DFT results

At the r2SCAN level, orthorhombic SrW5Si3 (Imma, orthorhombic) shows a mean atomic volume of 18 Å³ per atom.

At the r2SCAN+rVV10 level, orthorhombic TiAlAs2 (Pnma, orthorhombic) shows a mean atomic volume of 19 Å³ per atom.

At the r2SCAN+rVV10 level, tetragonal YCr2As3 (I4/mmm, tetragonal) shows a mean atomic volume of 24 Å³ per atom.

At the r2SCAN level, TiNiGe (P63mc) shows a mean atomic volume of 15 Å³ per atom.

According to r2SCAN+rVV10, monoclinic Si2O3NH (P2_1, monoclinic) has a mean atomic volume of 12 Å³ per atom.

According to r2SCAN+rVV10, ZrP2 (Pnma) has a mean atomic volume of 17 Å³ per atom. When it is measured, the volume is 16.69 Å³/atom (diffraction).

According to r2SCAN+U, cubic MoO3 (I23, cubic) has a mean atomic volume of 13 Å³ per atom. As measured, MoO3 (Pnma) has a volume of 12.68 Å³/atom (293 K, diffraction).

At the r2SCAN level, orthorhombic AgBI4 (Cmcm, orthorhombic) shows a mean atomic volume of 34 Å³ per atom.

According to r2SCAN, orthorhombic YPdRuO5 (Pbam, orthorhombic) has a mean atomic volume of 12 Å³ per atom.

According to r2SCAN, cubic ZrCo4In (F-43m, cubic) has a mean atomic volume of 14 Å³ per atom.

At the r2SCAN level, trigonal TaOsC (P3, trigonal) shows a mean atomic volume of 12 Å³ per atom.

At the r2SCAN level, Re9Os9B2 (P-6m2) shows a mean atomic volume of 14 Å³ per atom.